Computed values

Calculations on α-manganese dioxide with r2SCAN+U (remark: without LO-TO splitting) yield a highest zone-center phonon frequency of 809 cm-1. As measured, MnO2 (lambda, delithiated spinel, Fd-3m) has a highest zone-centre phonon of 640 cm⁻¹ (powder, ex situ Raman mapping).
Calculations on CaF2-type platinum dialuminide with DFT-r2SCAN yield a rms displacement along one axis at 0 K (Pt) of 0.031 Å and a rms displacement along one axis at 0 K (Al) of 0.051 Å.
With r2SCAN+rVV10, we obtain for Sr₃In₂As₄ [Pnnm] a mean on site force constant (Sr) of 72 N/m, a mean on site force constant (In) of 111 N/m and a mean on site force constant (As) of 102 N/m.
Calculations on BiTeCl (bismuth telluride chloride) [P6₃mc] with DFT-r2SCAN yield a powder d of 10.4 pm/V, a largest d with pump and harmonic polarised alike of 23.7 pm/V and a Miller ratio of 0.027 pm/V.